DFT results

When La1 Nb1 O6 Sr2 (Fm-3m) is calculated with r²SCAN, the density is 5.242 g/cm³, the mean distance to the nearest neighbour is 2.227 Å, the lattice constant a is 8.606 Å and the shortest distance from Nb to another atom is 1.979 Å. We ran r²SCAN on Al4 Ga1 Pt1 (P4/mmm) and found that its density is 5.847 g/cm³, its mean distance to the nearest neighbour is 2.550 Å, its lattice constant a is 4.194 Å, its lattice constant c is 6.018 Å and its mean distance from the Ga site to its 8 nearest neighbours is 2.629 Å. When Ag1 Au1 Se4 (P2/c) is calculated with r²SCAN, the density is 7.187 g/cm³, the mean distance to the nearest neighbour is 2.443 Å, the lattice constant a is 8.396 Å, the lattice constant b is 4.371 Å, the lattice constant c is 9.256 Å and the β of the conventional cell is 122.4 °. We ran r²SCAN on Ga3In2P4Sb (Cm) and found that its density is 4.759 g/cm³, its mean distance to the nearest neighbour is 2.427 Å, its lattice constant a is 13.40 Å, its lattice constant b is 4.077 Å, its lattice constant c is 9.983 Å and its β of the conventional cell is 118.9 °. We ran r²SCAN on Ag2 Sn1 Zn1 (Cmmm) and found that its density is 8.851 g/cm³, its mean distance to the nearest neighbour is 2.905 Å, its lattice constant a is 5.810 Å, its lattice constant b is 8.605 Å, its lattice constant c is 3.000 Å and its mean distance from the Sn site to its 12 nearest neighbours is 2.983 Å. We ran r²SCAN on ordered In0.25Ga0.25Al0.5P0.75As0.25 (Cm) and found that its density is 3.797 g/cm³, its mean distance to the nearest neighbour is 2.400 Å, its lattice constant a is 7.963 Å, its lattice constant b is 7.974 Å, its lattice constant c is 6.860 Å and its β of the conventional cell is 125.3 °. When Heusler LiRhGa2 is calculated with r²SCAN, the density is 7.640 g/cm³, the mean distance to the nearest neighbour is 2.601 Å, the lattice constant a is 6.007 Å and the mean distance from the Rh site to its 8 nearest neighbours is 2.601 Å. In the lab, it shows a = 6 Å (single crystal, 295 K, single-crystal X-ray diffraction). We ran GGA-PBEsol on Cd1 Sn4 Te5 (I4/m) and found that its density is 6.741 g/cm³, its mean distance to the nearest neighbour is 3.068 Å, its lattice constant a is 9.837 Å, its lattice constant c is 6.238 Å and its mean distance from the Cd site to its 5 nearest neighbours is 3.052 Å. We ran r²SCAN on Hf2S (P-3m1) and found that its density is 11.16 g/cm³, its mean distance to the nearest neighbour is 2.589 Å, its lattice constant a is 3.430 Å, its lattice constant c is 5.684 Å and its mean distance from the Hf site to its 3 nearest neighbours is 2.589 Å. Experiment gives Hf2S (P63/mmc) a density of 11 g/cm³ (x-ray). When Ni2 Y1 Zn3 (Cmmm) is calculated with r²SCAN, the density is 7.389 g/cm³, the mean distance to the nearest neighbour is 2.535 Å, the lattice constant a is 5.112 Å, the lattice constant b is 8.907 Å, the lattice constant c is 3.972 Å and the mean distance from the Ni site to its 8 nearest neighbours is 2.505 Å. We ran r²SCAN on C4 Si1 Ta2 V1 (P3m1) and found that its density is 8.094 g/cm³, its mean distance to the nearest neighbour is 1.966 Å, its lattice constant a is 3.259 Å, its lattice constant c is 10.91 Å and its mean distance from the V site to its 4 nearest neighbours is 1.977 Å. We ran r²SCAN on B2 Fe1 La2 Ni1 Rh4 (I4/mmm) and found that its density is 9.100 g/cm³, its mean distance to the nearest neighbour is 2.268 Å, its lattice constant a is 6.044 Å, its lattice constant c is 8.248 Å and its mean distance from the Fe site to its 2 nearest neighbours is 2.087 Å. When LiMnO2 (P2/c) is calculated with GGA-PBEsol, the density is 4.345 g/cm³, the mean distance to the nearest neighbour is 1.930 Å, the lattice constant a is 2.767 Å, the lattice constant b is 5.683 Å, the lattice constant c is 5.336 Å and the β of the conventional cell is 121.2 °. As measured, LiMnO2 (orthorhombic, Pmmn) has a density of 4.2 g/cm³. We ran r²SCAN on HfVTi2N4 (Cmmm) and found that its density is 8.039 g/cm³, its mean distance to the nearest neighbour is 2.126 Å, its lattice constant a is 6.028 Å, its lattice constant b is 8.569 Å, its lattice constant c is 3.049 Å and its mean distance from the V site to its 6 nearest neighbours is 2.109 Å. We ran r²SCAN on AgAlSnTeS3 (P1) and found that its density is 4.248 g/cm³, its mean distance to the nearest neighbour is 2.381 Å, its lattice constant a is 5.795 Å, its lattice constant b is 6.093 Å, its lattice constant c is 6.544 Å and its mean distance from Te to its 3 nearest neighbours is 2.717 Å. We ran r²SCAN on ordered Sc0.2Ga0.4Al0.4N (R3m) and found that its density is 4.423 g/cm³, its mean distance to the nearest neighbour is 1.932 Å, its lattice constant a is 3.190 Å, its lattice constant c is 39.42 Å and its mean distance from the Sc site to its 4 nearest neighbours is 2.045 Å. When Ga1 Te1 (R-3m) is calculated with HSE06+D3, the density is 5.290 g/cm³, the mean distance to the nearest neighbour is 2.553 Å, the lattice constant a is 4.089 Å, the lattice constant c is 25.66 Å and the mean distance from the Te site to its 3 nearest neighbours is 2.669 Å. As measured, Ga1 Te1 (monoclinic, C2/m) has a density of 5.44 g/cm³. When MnTe2 (P-3m1) is calculated with r²SCAN+rVV10, the density is 6.527 g/cm³, the mean distance to the nearest neighbour is 2.715 Å, the lattice constant a is 3.916 Å, the lattice constant c is 5.941 Å and the mean distance from the Te site to its 3 nearest neighbours is 2.715 Å. Experimentally, MnTe2 (Pa-3) has a density of 6.15 g/cm³ (from lattice constant). We ran r²SCAN+rVV10 on ordered HgGaS1.5Se0.5 (Cm) and found that its density is 6.229 g/cm³, its mean distance to the nearest neighbour is 2.351 Å, its lattice constant a is 16.05 Å, its lattice constant b is 3.813 Å, its lattice constant c is 6.839 Å and its β of the conventional cell is 114.3 °. We ran r²SCAN on In1 La3 S1 (Pm-3m) and found that its density is 5.594 g/cm³, its mean distance to the nearest neighbour is 2.983 Å, its lattice constant a is 5.510 Å and its mean distance from the In site to its 12 nearest neighbours is 3.896 Å. We ran r²SCAN on naquite (FeSi) and found that its density is 6.532 g/cm³, its mean distance to the nearest neighbour is 2.254 Å, its lattice constant a is 4.403 Å and its mean distance from the Fe site to its 13 nearest neighbours is 2.518 Å. Experiment gives FeSi (P213) a density of 6.1 g/cm³ (cubic, 298 K) and a = 4.476 Å (FeSi type (B20)). We ran r²SCAN on Al1 Sb3 W2 (P-4m2) and found that its density is 10.73 g/cm³, its mean distance to the nearest neighbour is 2.799 Å, its lattice constant a is 3.848 Å, its lattice constant c is 7.941 Å and its mean distance from the W site to its 9 nearest neighbours is 2.849 Å. When Co2 Ge2 La1 (I4/mmm) is calculated with r²SCAN, the density is 7.856 g/cm³, the mean distance to the nearest neighbour is 2.506 Å, the lattice constant a is 4.025 Å, the lattice constant c is 10.49 Å and the mean distance from the Co site to its 4 nearest neighbours is 2.336 Å. In experiments on it, a = 4.11, c = 10.26 Å (powder X-ray diffraction). We ran HSE06 on cubic CdTe (-0.8% uniaxial strain along [110]) and found that its density is 5.654 g/cm³, its mean distance to the nearest neighbour is 2.838 Å, its shortest distance from Te to its first shell of neighbours is 2.838 Å, its longest distance from Te to its first shell of neighbours is 2.841 Å and its mean transverse strain is 0.260 %. Experiment gives unstrained CdTe (F-43m) a density of 5.9 g/cm³ (298 K).